First-principles data

| Crystal | Symmetry | System | Method | Remark | Highest zone-center phonon [cm⁻¹] | expt. |
|---|---|---|---|---|---|---|
| CdZnS2 | P3m1 | -1% biaxial strain in the (11-20) plane | PBEsol | without LO-TO splitting | 331 | - |
| ordered MgS$_{0.5}$Se$_{0.5}$ | P$\bar{4}$m2, tetragonal | - | PET-MAD-S 1.6 (machine-learned potential) | without LO-TO splitting | 329 | - |
| Bi1 Hg2 | P6/mmm, hexagonal | - | PBE | without LO-TO splitting | 58 | - |
| Co1 Rh1 | P$\bar{6}$m2, hexagonal | under biaxial strain of +2% in the (0001) plane | PET-OMat-S (machine-learned potential) | without LO-TO splitting | 254 | - |
| C1 Ge2 Si1 | P$\bar{4}$m2, tetragonal | +1.5% uniaxial deformation along [100], cell otherwise fixed | GFN1-xTB (tight binding) | without LO-TO splitting | 446 | - |
| Ga1 In1 P1 Sb1 | Pmm2, orthorhombic | under biaxial strain of -1.6% in the (010) plane | PET-MAD-S 1.6 (machine-learned potential) | without LO-TO splitting | 312 | - |
| Sb2 Ti3 W3 | R32, rhombohedral | - | PET-MAD-S 1.6 (machine-learned potential) | without LO-TO splitting | 297 | - |
| hafnium monosilicide | Cmmm, orthorhombic | - | PBE | without LO-TO splitting | 312 | - |
| indium(III) sulfide | R$\bar{3}$c, rhombohedral | under biaxial strain of +1.6% in the (0001) plane | PBE | without LO-TO splitting | 308 | unstrained In2S3 (beta, I41/amd): highest zone-centre phonon 368 cm⁻¹ (300 K, Raman) |
| Bi2 Ge1 Te4 | R$\bar{3}$m, rhombohedral | under biaxial strain of -1% in the (0001) plane | rVV10 | without LO-TO splitting | 143 | unstrained Bi2 Ge1 Te4 (R-3m): highest zone-centre phonon 159.8 cm⁻¹ (single crystal, 4 K, Raman scattering) |
| LaPd2As2 | I4/mmm | +2% biaxial strain in the (001) plane | PBE | without LO-TO splitting | 227 | - |
| Ba1 Sn1 Te2 | R$\bar{3}$m, rhombohedral | - | revPBE | without LO-TO splitting | 114 | - |
| carbon | Fd$\bar{3}$m, cubic | +1.5% (111) biaxial strain, out-of-plane dimension fixed | PBE | without LO-TO splitting | 1280 | unstrained C (diamond, Fd-3m): highest zone-centre phonon 1332 cm⁻¹ (single crystal, Raman) |
| ordered Sn$_{0.25}$Si$_{0.75}$O$_2$ | Immm, orthorhombic | under biaxial strain of +1.5% in the (010) plane | PBEsol | without LO-TO splitting | 876 | - |
| cubic rubidium sulfide | - | under biaxial strain of -1% in the (001) plane | MACE-MPA-0 (machine-learned potential) | without LO-TO splitting | 136 | - |
| As2 Ga1 Sb1 | R3m, rhombohedral | fixed GaAlAs$_2$ cell | PBEsol | without LO-TO splitting | 195 | - |
| ordered Mg$_{0.5}$Zn$_{0.5}$O | P4/mmm, tetragonal | - | PBE | without LO-TO splitting | 482 | - |
| Al1 O7 Si2 Y1 | C2, monoclinic | - | MACE-MPA-0 (machine-learned potential) | without LO-TO splitting | 950 | - |
| Au1 Ga1 S2 | P$\bar{3}$m1, trigonal | - | PET-OMat-S (machine-learned potential) | without LO-TO splitting | 228 | - |
| Li2Ca2AsSb | P4mm | - | PET-OMat-S (machine-learned potential) | without LO-TO splitting | 347 | - |
| B2 RhAl | Pm-3m | - | PBE | without LO-TO splitting | 276 | - |
| Al1 In2 N3 | P6$_3$mc, hexagonal | - | PBE | without LO-TO splitting | 761 | - |
| YAg2P2 | I4/mmm | - | vdW-DF | without LO-TO splitting | 259 | - |
| Cd4 Hg1 S3 Se2 | R3m, rhombohedral | - | MACE-MPA-0 (machine-learned potential) | without LO-TO splitting | 265 | - |